First-principles data

Zr20Sb12N3Te (C2/m), no spin by r2SCAN meta-GGA => formation energy -0.99 eV per atom
romarchite (tin monoxide) by derived from HSE06, and from the study of doping limits (r2SCAN+rVV10, against HSE06's band edges) => span between the two doping limits 1.54 eV
CoSn3Br3 (P2_1/m) by r2SCAN+rVV10 => shear modulus 15 GPa, Young's modulus 38 GPa
GaAlSe3 (P31c), (10-11) surface by r2SCAN+rVV10 (remark: may be polar) => surface energy 0.63 J/m²
Cu6SnO8 (211) surface (Fm-3m) by r2SCAN+U+rVV10 (remark: may be polar) => surface energy 1.45 J/m²
Nd3AsSe3 (I4_132) by r2SCAN+rVV10 => density 5.78 g/cm³, energy above competing phases 71 meV/atom
Mo3Ga2N2 (P-6m2) by r2SCAN meta-GGA => formation energy -0.33 eV per atom
low clinoferrosilite (ferrous metasilicate) by r2SCAN+U => largest atomic moment 3.48 μB, magnetisation 0.00 T, lead of parallel spins over the best other order -2 meV per magnetic atom
Th3Pt5 (P-62m) by r2SCAN meta-GGA => calculated band gap 0.00 eV
Cs2LiCuTe2 (Ibam) by r2SCAN+rVV10 => density 5.04 g/cm³, energy above competing phases 67 meV/atom, cohesive energy 2.99 eV/atom
Ag15MgSiP15N32 (P1) by r2SCANh => calculated band gap 3.13 eV
BeCO3 (beryllium carbonate) (R-3c) by r2SCAN meta-GGA => calculated band gap 5.31 eV
GdLu2H3O3 (I-4m2) by r2SCAN meta-GGA => net magnetic moment 0.00 μB per atom
MgCdGe2AsP3 (P1) by r2SCAN+rVV10 => calculated band gap 1.56 eV
fcc lanthanum by a learned potential, on slabs that it relaxed and DFT didn't => mean surface energy of the equilibrium shape, from slabs that a learned potential relaxed and DFT didn't 0.93 J/m², share of the equilibrium shape on its main form of face, from slabs that a learned potential relaxed and DFT didn't 39 %, flatness of the equilibrium shape, from slabs that a learned potential relaxed and DFT didn't 1, elongation of the equilibrium shape, from slabs that a learned potential relaxed and DFT didn't 1, sphericity of the equilibrium shape, from slabs that a learned potential relaxed and DFT didn't 0.95
SrMgSn2O6 (P42/nmc), ion: Mn2+ by a hybrid's calculation of manganese's light (HSE06 ΔSCF on r2SCAN+U's structure, scaled to measurement) => energy of Mn²⁺'s emission 2.39 eV
Ba4Sr12LaAsS16 (I4/m) by r2SCAN+rVV10 => bulk modulus 53 GPa
Zn2GeS4 (I-42m) by r2SCAN meta-GGA => volume 21.2 Å³ per atom
Sc2OsSi (F-43m) by r2SCAN+rVV10 => bulk modulus 159 GPa
Sc13Zr2N16 (I4/mmm) by r2SCAN meta-GGA => shear modulus 143 GPa, Young's modulus 347 GPa
Ca2RuCl6 (C2/m) by HSE06 hybrid DFT => calculated least direct gap 3.50 eV, calculated band gap with spin-orbit coupling 3.47 eV
V2O5 (P4/n) by r2SCAN+U+rVV10 => volume 12.1 Å³ per atom [experiment: V2O5 (Pmmn): volume 12.80 Å³/atom (292 K, diffraction)]
La5Th3Ge6 (R3), (01-12) surface by r2SCAN meta-GGA => surface energy 1.06 J/m²
Cr2(CN2)3 (R-3c) by HSE06 hybrid DFT => calculated band gap 3.00 eV